{"formula": "Bi2ZrHf3P2", "sg": "P3m1", "xc": "PET-OMat-S (machine-learned potential)", "C44 [GPa]": 81.94, "polycrystalline Poisson's ratio ν (Hill average)": 0.296, "v_L (polycrystal) [km s⁻¹]": 4.126, "v_t (polycrystal) [km s⁻¹]": 2.222, "Debye characteristic temperature from elastic data [K]": 264.8}
{"formula": "Hg2Cd2Se3Te", "sg": "R3m", "xc": "PET-OMat-S (machine-learned potential)", "G_Hill [GPa]": 14.03, "polycrystalline Young's modulus (Hill) [GPa]": 37.68, "polycrystalline Poisson's ratio ν (Hill average)": 0.343, "v_L (polycrystal) [km s⁻¹]": 3.014, "v_t (polycrystal) [km s⁻¹]": 1.474, "Debye characteristic temperature from elastic data [K]": 155.5}
{"formula": "wurtzite InSb", "sg": "P63mc", "case": "-1.2% uniaxial strain along [0001]", "xc": "PBEsol", "E_strain [meV per atom]": 1.195, "uniaxial stress (+ tensile, − compressive) [GPa]": -0.915}
{"formula": "UGeSe", "sg": "I4/mmm", "case": "+1% [001] uniaxial strain", "xc": "PET-OMat-S (machine-learned potential)", "volume per atom [Å3/atom]": 21.7, "experiment": "unstrained UGeSe (I4/mmm): volume 21.87 Å³/atom (diffraction)"}
{"formula": "Cr2OSeBr2", "sg": "Pmmn", "case": "under an applied pressure of 1 GPa", "xc": "r2SCAN", "magnetic moment per atom [μB/atom]": 1.00}
{"formula": "B1 RbF", "case": "-1% [001] uniaxial strain", "xc": "PBEsol", "frequency of the lowest Γ-point optical mode (negative values denote imaginary frequencies) [cm-1]": 146.7, "mean electronic dielectric constant ε_∞": 2.148, "directionally averaged long-wavelength refractive index": 1.466, "Δn (n_e − n_o)": 0.002, "experiment": "unstrained RbF (Fm-3m): refractive index 1.398 (at 589.3 nm, immersion method); unstrained RbF (NaCl type, Fm-3m): electronic permittivity 1.9 (infrared reflectivity oscillator fit)"}
{"formula": "CrFI2", "sg": "Immm", "xc": "HSE06", "magnetic moment per atom [μB/atom]": 0.75}
{"formula": "SrCaCu4O4", "sg": "I-4m2", "xc": "r2SCAN", "average electron effective mass [mₑ]": 0.35}
{"formula": "corundum-type V2O3", "sg": "R-3c", "xc": "PBEsol", "remark": "doubtful", "volume per atom [Å3/atom]": 9.4, "experiment": "volume 9.91 Å³/atom (diffraction)"}
{"formula": "CdBa2O3", "sg": "I4/mmm", "xc": "HSE06", "computed E_g (direct) [eV]": 3.449, "m_h* (harmonic average over directions) [mₑ]": 1.037}
{"formula": "Fe7Pt", "sg": "P4/mmm", "xc": "SevenNet-0 (machine-learned potential)", "frequency of the lowest Γ-point optical mode (negative values denote imaginary frequencies) [cm-1]": 22.52}
{"formula": "Pb3Be2S5", "sg": "C2/m", "xc": "SevenNet-l3i5 (machine-learned potential)", "volume per atom [Å3/atom]": 23.4}
{"formula": "InNiLa2Mg", "sg": "P4/mmm", "xc": "PBEsol+SOC", "volume per atom [Å3/atom]": 27.1}
{"formula": "B2 NiTi", "sg": "Pm-3m", "xc": "WC", "near-Fermi-level density of states (DOS, window half-width ≈ 0.2 eV) [states/eV per atom]": 1.375, "average Fermi velocity [10⁵ m/s]": 3.448}
{"formula": "rutile VO2", "sg": "P42/mnm", "case": "+1.5% uniaxial strain along [110]", "xc": "BEEF-vdW", "magnetic moment per atom [μB/atom]": 0.33}
{"formula": "Au5NiSb", "sg": "P4/mmm", "xc": "LDA", "E_form [eV per atom]": 0.08}
{"formula": "Mg3Zn3S4Te2", "sg": "P3m1", "xc": "r2SCAN", "m_h* (harmonic average over directions) [mₑ]": 0.447}
{"formula": "Ni5Ta", "sg": "P-62m", "xc": "rSCAN", "near-Fermi-level density of states (DOS, window half-width ≈ 0.2 eV) [states/eV per atom]": 0.758}
{"formula": "Cu2LaNaI6", "sg": "R-3", "xc": "vdW-DF-C09", "remark": "doubtful: it relaxed to a cell whose proportions differ from the given one's by over 8%", "computed energy gap [eV]": 2.15}
{"formula": "SnTaSi6C4Ge4", "sg": "Amm2", "xc": "optB86b-vdW", "near-Fermi-level density of states (DOS, window half-width ≈ 0.4 eV) [states/eV per atom]": 0.303}
{"formula": "Zn2Cr4CS", "sg": "P-3m1", "xc": "r2SCAN", "remark": "not the ground state; doubtful: it relaxed to a cell whose proportions differ from the given one's by over 8%", "E_form [eV per atom]": 0.03}
{"formula": "La2FeO4", "sg": "I4/mmm", "xc": "r2SCAN", "volume per atom [Å3/atom]": 13.6}
{"formula": "Ca4Zn2N2BiSb", "sg": "I4/mmm", "xc": "r2SCAN", "volume per atom [Å3/atom]": 20.5}
{"formula": "Al2W3Mo2Ta", "sg": "C2", "case": "(001) plane strained biaxially by -0.5%", "xc": "r2SCAN+rVV10", "near-Fermi-level density of states (DOS, window half-width ≈ 0.2 eV) [states/eV per atom]": 0.294}
{"formula": "V3Mo5", "sg": "P4/mmm", "xc": "r2SCAN", "near-Fermi-level density of states (DOS, window half-width ≈ 0.2 eV) [states/eV per atom]": 0.562}
{"formula": "Nb2ZrC2", "sg": "Immm", "xc": "HSE06", "computed energy gap [eV]": 0.00}
{"formula": "Ge4Si7C", "sg": "P3m1", "xc": "PET-MAD-S 1.6 (machine-learned potential)", "G_Hill [GPa]": 54.95, "polycrystalline Young's modulus (Hill) [GPa]": 136.9, "C11 [GPa]": 159.1, "C12 [GPa]": 55.70, "C13 [GPa]": 43.84, "C33 [GPa]": 204.0}
{"formula": "OsBaGeO6", "sg": "P312", "xc": "HSE06", "computed E_g (direct) [eV]": 1.498}
{"formula": "Al3B3N4As2", "sg": "Amm2", "xc": "vdW-DF-cx", "remark": "doubtful: it includes the strain energy of another functional's geometry", "E_form [eV per atom]": -0.23}
{"formula": "Ge4SSeTe2", "sg": "C2/m", "xc": "PBEsol", "volume per atom [Å3/atom]": 22.8}
{"formula": "Ta2WGe2", "sg": "P4/mbm", "xc": "HSE06", "computed energy gap [eV]": 0.00}
{"formula": "SnTaHfSe6", "sg": "P3m1", "xc": "rev-vdW-DF2", "E_form [eV per atom]": -0.79}